formula	space group	system	theory	remark	result	experimental value
AuNaCs2Cl6	I4/mmm, tetragonal	-	PBE+D3(BJ)	-	calculated band gap 0.8 eV	-
PtPd2	Fmmm	-	DFT (PBE)	-	lattice constant a 3.945 angstrom; unit-cell edge length b 3.949 angstrom; length of lattice vector c 11.84 angstrom; ρ 14.70 g/cc; mean distance to the closest neighbouring atom 2.789 angstrom	-
Rb2FCl	P4/mmm, tetragonal	-	MS2	doubtful: it includes the strain energy of another functional's geometry	ΔEf -2.2 eV/atom	-
Ta3HfSi2Ge2	Pm, monoclinic	-	DFT (PBE)	-	ΔEf -0.3 eV/atom	-
wurtzite boron arsenide	-	-	DFT (PBE)	-	total energy per atom referenced to the zinc-blende (B3) structure 9.63 meV per atom	-
PbYbTe2	R-3m, rhombohedral	-	SevenNet-0 (machine-learned potential)	-	bulk modulus B0 33 GPa	-
HAlS2	Pnma, orthorhombic	-	DFT (PBE)	doubtful: it relaxed to a cell whose proportions differ from the given one's by over 8%	volume per atom 18 Å^3/atom	-
Zr3GeO8	I-42m, tetragonal	uniaxial strain ∥ [110]: +2%	DFT (PBE)	-	lattice constant a 5.071 angstrom; length of lattice vector c 10.54 angstrom; ρ 5.816 g/cc; mean distance to the closest neighbouring atom 1.962 angstrom; minimum distance from O to its nearest neighbors 1.793 angstrom; maximum first-shell O–neighbour separation r_max 2.201 angstrom	unstrained Zr3GeO8 (I-42m): a = 5.005, c = 10.452 Å (diffraction)